{"formula": "beta-gallium monosulfide", "sg": "No. 194", "case": "at a (0001) biaxial strain of +1%", "experiment": "unstrained GaS (α, hexagonal, P63/mmc): a = 3.59, c = 15.44 Å", "xc": "PBE+D3(BJ)", "lattice constant a [angstrom]": 3.642, "c [angstrom]": 15.37}
{"formula": "TaW3Mo2", "sg": "Cm", "xc": "GGA-PBEsol", "electronic DOS in a window of about ±0.4 eV centered on the Fermi energy [states/eV per atom]": 0.439}
{"formula": "Sn (elemental tin)", "case": "(001) thin film, around 9 angstroms thick, outermost tin swapped out for arsenic", "xc": "LDA", "electronic DOS in a window of about ±0.2 eV centered on the Fermi energy [states/eV per atom]": 0.624}
{"formula": "ReTe₂ (rhenium ditelluride)", "sg": "No. 205", "xc": "GGA-PBEsol", "remark": "doubtful", "electronic DOS in a window of about ±0.4 eV centered on the Fermi energy [states/eV per atom]": 0.994}
{"formula": "C2 Si1 Ti1", "sg": "No. 186", "case": "(112̄0) facet, film 4.8 angstroms in thickness", "xc": "GGA-PBEsol", "surface energy γ [J m-2]": 2.31}
{"formula": "chalcopyrite BeSiAs₂", "case": "(110) facet, film 3.8 angstroms in thickness", "xc": "LAK", "ionization potential (IP) [eV]": 5.88}
{"formula": "Co (cobalt metal)", "case": "(0001) thin film, around 8 angstroms thick, outermost cobalt swapped out for copper", "xc": "GGA-PBE", "work function φ [eV]": 4.94}
{"formula": "FeAsS (iron sulfarsenide)", "sg": "No. 14", "experiment": "volume 14.62 Å³/atom (diffraction)", "xc": "MACE-MPA-0 (machine-learned potential)", "V/N [Å3/atom]": 14.4}
{"formula": "zinc-blende indium(III) antimonide", "sg": "No. 216", "case": "(110) facet, film 11.7 angstroms in thickness", "experiment": "electron affinity 4.59 eV (single crystal, (110) face, photoelectric threshold minus gap)", "xc": "GGA-PBEsol", "conduction band minimum below the vacuum level [eV]": 3.87}
{"formula": "platinum nickel sulfide PtNiS₂", "sg": "No. 160", "case": "ultrathin sheet, thickness 1 layer", "xc": "GGA-PBE", "remark": "doubtful", "work function φ [eV]": 5.19}
{"formula": "CuAu-ordered Ga₀.₅Al₀.₅N", "case": "neutral antisite Ga on the Al sublattice, 32-atom host supercell, chemical potentials taken from the elemental phases", "xc": "PET-OMat-S (machine-learned potential)", "formation enthalpy [eV]": 1.87}
{"formula": "quartz (silicon dioxide)", "sg": "No. 154", "case": "(0001) facet, film 10.9 angstroms in thickness", "experiment": "SiO2 (phase not stated): electron affinity 0.9 eV", "xc": "PW91", "conduction band minimum below the vacuum level [eV]": 4.22}
{"formula": "scandium zinc aluminum oxide ScZnAlO₄", "sg": "No. 160", "case": "Ga replacing Zn, sublattice concentration 1/4", "xc": "GGA-PBEsol", "lattice constant a [angstrom]": 3.222, "c [angstrom]": 25.44, "average distance from the dopant site to its 4 nearest neighbors [angstrom]": 1.904, "per-atom volume change ΔV/V0 [%]": 0.912}
{"formula": "h-MgO", "sg": "P63/mmc", "case": "(0001) surface, 10.6 Å film", "experiment": "bulk MgO (Fm-3m): band gap 7.8 eV", "xc": "HSE", "calculated E_gap [eV]": 4.80}
{"formula": "ordered In₀.₂Al₀.₈Sb", "sg": "No. 8", "case": "Sn replacing Sb (site 5 of 5), sublattice concentration 1/15", "xc": "r²SCAN", "calculated largest spacing between adjacent energy levels near the Fermi level [eV]": 1.029, "calculated HOMO-LUMO energy gap ΔEHL [eV]": 0.000}
{"formula": "delafossite copper(I) gallium oxide", "sg": "No. 166", "case": "(112̄0) facet, film 8.9 angstroms in thickness", "xc": "r²SCAN", "surface energy γ [J m-2]": 1.18}